Simulation summary

Compound, Space group, Case, Method, Remark, Volume [Å³ per atom], measured
Ti3V2N5, "R-3m, no. 166", external pressure of 15 GPa, DFT-r2SCAN, -, 8.8, -
ReMoS2Te2, "P3m1, no. 156", -, PBE+D3(BJ), -, 20.0, -
LaY3Co4Si4, "P4mm, no. 99", -, DFT-PBE, -, 18.2, -
K2TaNbO6, "Fm-3m, no. 225", external pressure of 7.5 GPa, DFT-PBEsol, -, 12.2, -
In2GaPAs2, "Cm, no. 8", -, MACE-MPA-0 (machine-learned potential), -, 26.6, -
Ru3Ni, Pmmm, at 2.5 GPa, PET-OMat-S (machine-learned potential), -, 13.0, -
BaSrNb2O6, "P4/mmm, no. 123", "(001) biaxial strain, ε = -2.25%", MACE-MPA-0 (machine-learned potential), -, 13.5, -
AuScSe2, "P3m1, no. 156", -, PW91, doubtful: it relaxed to a cell whose proportions differ from the given one's by over 8%, 27.9, -
SrBaZr2O6, "Fm-3m, no. 225", -, MACE-MPA-0 (machine-learned potential), -, 15.1, -
Sc3InN4, "C2/m, no. 12", "(001) biaxial strain, ε = -1.5%", DFT-PBE, -, 11.6, -
Mn2SeTe, "R-3m, no. 166", -, DFT-PBEsol, -, 20.4, -
MgMn6Sn6, "P6/mmm, no. 191", "(0001) biaxial strain, ε = -1%", MACE-MPA-0 (machine-learned potential), -, 17.9, -
TiNbAl6, "Cmmm, no. 65", -1.5% strain applied along the [100] axis, DFT-PBE, -, 15.8, -
RhCoAl4, "P4/mmm, no. 123", -, MACE-MPA-0 (machine-learned potential), -, 15.7, -
Rh3Si2, "P-3m1, no. 164", -, MACE-MPA-0 (machine-learned potential), -, 14.1, -
Pb2SiN4, Pm, -, PET-OMAD-S (machine-learned potential), -, 14.4, -
ScInAlN3, "Imm2, no. 44", -, SevenNet-l3i5 (machine-learned potential), -, 11.1, -
Zn2AsBr, R3m, +1.5% uniaxial strain along [11-20], DFT (LDA), -, 23.6, -
SiP2O7, P63/m, -, PET-OMAD-S (machine-learned potential), -, 11.8, SiP2O7 (P21/c): volume = 10.88 Å³/atom (diffraction)
Nb2W2Mo, "C2/m, no. 12", "(001) biaxial strain, ε = -3%", PET-OMAD-S (machine-learned potential), -, 15.9, -
B2 ScCd, Pm-3m, -, PET-OMAD-S (machine-learned potential), -, 21.1, -
Ge3SSeTe, "P3m1, no. 156", -, DFT-PBEsol, -, 22.3, -
Ge3C, P-4m2, -, optB86b-vdW, -, 17.6, -
InAl3Sb4, Pmm2, -, PET-OMAD-S (machine-learned potential), -, 30.3, -
WMo3N4, "C2/m, no. 12", "(100) biaxial strain, ε = -1.2%", DFT-PBEsol, -, 9.7, -
Ga2TeSe, "P-6m2, no. 187", -, revPBE+D3(BJ), -, 26.6, -
PtNi3Ge2Si2, "Pm, no. 6", "(001) biaxial strain, ε = +0.75%", DFT-PBE, -, 13.9, -
Na2TaNbO6, R3, -0.75% biaxial strain in the (0001) plane, DFT-PBE, -, 13.2, -
Ni5AuZn6, Pmmm, -, PET-OMat-S (machine-learned potential), -, 12.7, -
SnSi5C2, Cm, -3% biaxial strain in the (001) plane, DFT-PBE, -, 16.0, -
SbBN2, P-6m2, -, rVV10, -, 12.5, -
In, I4/mmm, -, PET-OMat-S (machine-learned potential), -, 27.5, volume = 25.49 Å³/atom (diffraction)